DFT results

r2SCAN predicts that Ta9Nb18B36S (Imm2) (no spin) has a density of 9.14 g/cc, a cohesion energy of 7.14 eV per atom and a N(EF) of 0.287 per eV per atom. r2SCAN predicts that tetragonal Al7Co2Fe2 (I4/mmm) has a density of 5.12 g/cc, an energy above the lowest-energy combination of other phases of 11 meV atom⁻¹, a cohesion energy of 4.34 eV per atom and a N(EF) of 0.19 per eV per atom. HSEsol gives BiAl(BO3)2 (R-3) a cell volume per atom of 10 Å^3/atom. r2SCAN gives tetragonal Al2Pt2Th (103) (P4/nmm) a surface formation energy of 1.5 J/m^2. r2SCAN gives orthorhombic Na2PdSe2 (Cmc2_1) a net spin moment of 0.0 μ_B/atom. r2SCAN gives Hf2MoIr (Fm-3m) (remark: the magnetic order is undecided) a highest magnetic moment on any atom of 0.14 μB, a Js of 0.03 T, an unsigned degree of spin polarisation at EF of 30 % and a min(E_non-FM) − EFM of 2 meV per magnetic atom. r2SCAN gives a dilute Ga solute in Mo2C (P-31m) a Ga solution enthalpy of 1.47 eV, a solution enthalpy ΔH_sol of Ga at the solid solubility limit of 2.15 eV and a relaxation volume of the Ga solute of -0.1 Å3. r2SCAN gives CrB-type BV a cell volume per atom of 9 Å^3/atom. Experiment gives BV (Cmcm) a volume of 9.43 Å³/atom (diffraction). DD-r²SCANH with spin-orbit coupling predicts that perovskite BiO3Sr has a computed energy gap of 1.3 eV. r2SCAN gives orthorhombic BaCuSe3Y (Cmcm) a density of 5.62 g/cc, an energy above the lowest-energy combination of other phases of -60 meV atom⁻¹ and a cohesion energy of 4.79 eV per atom. r2SCAN gives hexagonal Au2MgScSi2 (0001) (P-6m2) an E_ads(H) from r2SCAN of -0.16 eV, an E_ads(S) from r2SCAN of -2.40 eV and a r2SCAN adsorption energy of H relative to that of S of 2.24 eV. r²SCAN+rVV10 gives monoclinic CrFe4Na3O9 (C2/c) a net spin moment of 0.0 μ_B/atom. r2SCAN predicts that interstitial O (O_i) in hexagonal MoRu3 (P-6m2) has an interstitial oxygen binding energy of 0.73 eV, an effective volume of one added oxygen atom of 7.7 Å3 and a difference in total cell magnetic moment (with minus without one interstitial O atom) of 0.00 μB. a search for hops corrected in HSE06 (with a learned potential, which alone relaxed some or all structures) predicts that Ba3(BO3)As (P63/mmc) (ion: Cu, by: interstitial, directions: 1) has a HSE06 migration barrier of interstitial Cu along the lowest-energy path of 0.08 eV. the study of a defect (r²SCAN+rVV10, against HSE06's band edges) predicts that interstitial Ni in AgIn3As2Te2 (P-4m2) has a formation energy of the defect with the Fermi level at mid-gap, under growth conditions that favour it of 1.56 eV and a midgap interstitial formation energy E_form relative to the elemental phase of 1.19 eV. HSE06 predicts that orthorhombic AsTeZr (Immm) has a density of 6.90 g/cc and an energy above the lowest-energy combination of other phases of -11 meV atom⁻¹. r2SCAN gives orthorhombic S4Tm2Zn (Pnma) (remark: no self-trapped carrier was found) a hole self-trapping energy of 0.00 eV. the study of doping limits (r²SCAN+rVV10, against HSE06's band edges) gives tetragonal AlCuGeSe4 (I-4) an n-type Fermi-level pinning position below the conduction band edge of 0.66 eV and a p-type Fermi level limit above Ev of 0.33 eV. r²SCAN+rVV10 gives Mo2SeS3 (P3m1) a density of 5.44 g/cc, an energy above the lowest-energy combination of other phases of 7 meV atom⁻¹ and a cohesion energy of 4.91 eV per atom. r²SCAN+D4, harmonic gives orthorhombic NbTe3 (Cmcm) a minimum optical phonon frequency at q = 0 (r2SCAN, imaginary given as negative) of 59 cm^-1, a r2SCAN frequency of the highest-lying Γ phonon before the LO-TO correction of 228 cm^-1, a softest cell-doubling zone-boundary phonon in r2SCAN (imaginary frequencies given as negative) of 20 cm^-1, a largest imaginary phonon frequency (r2SCAN, given as negative, 0 if none) of 0 cm^-1, a maximum phonon frequency (r2SCAN) of 231 cm^-1 and a phonon DOS centroid (r2SCAN) of 126 cm^-1. PBEsol predicts that triclinic CoNi7Si8 (10-1) (P-1) (non-spin-polarized) has a surface formation energy of 2.1 J/m^2. HSE06 predicts that tetragonal AsCuGa2S2 (I-4m2) has a computed lowest direct bandgap of 1.14 eV, a density of 4.67 g/cc and an energy above the lowest-energy combination of other phases of 40 meV atom⁻¹. r2SCAN predicts that KAg2 (P63/mmc) has a K0 of 38 GPa. r2SCAN gives orthorhombic Hf2SbZr (Cmcm) a cell volume per atom of 22 Å^3/atom. r2SCAN predicts that orthorhombic Cu9La3Ni2 (Immm) has a heat of formation of -0.1 eV per atom. r²SCAN+rVV10 gives orthorhombic KS6Sc4 (Cmcm) a density of 3.01 g/cc, an energy above the lowest-energy combination of other phases of 63 meV atom⁻¹, a cohesion energy of 5.41 eV per atom and a N(EF) of 0.26 per eV per atom. HSE06 predicts that tetragonal Ag2BeS4Sn (I-42m) has a computed lowest direct bandgap of 1.46 eV. r2SCAN gives monoclinic S4SiSr2 (P2_1/m) a density of 3.19 g/cc and a cohesion energy of 4.69 eV per atom. When it is measured, the density is 3.18 g/cm³ (monoclinic, direct density measurement). r2SCAN predicts that orthorhombic Ba4Cl5Sb (Pmn2_1) has a cell volume per atom of 34 Å^3/atom. HSE06 gives cubic BiNd3O6 (Ia-3) (remark: 4f levels left out) a computed lowest direct bandgap of 3.52 eV and a computed Eg (with SOC) of 3.29 eV. DD-r²SCANH with spin-orbit coupling gives tetragonal MgO6Ta2 (P4_2/mnm) a computed energy gap of 5.2 eV. In the lab, it shows a band gap of 4.28 eV (absorption edge in optical transmission). r2SCAN predicts that tetragonal Al5Ni2Zr (101) (I4/mmm) (non-spin-polarized) has a workfunction of 4.5 eV.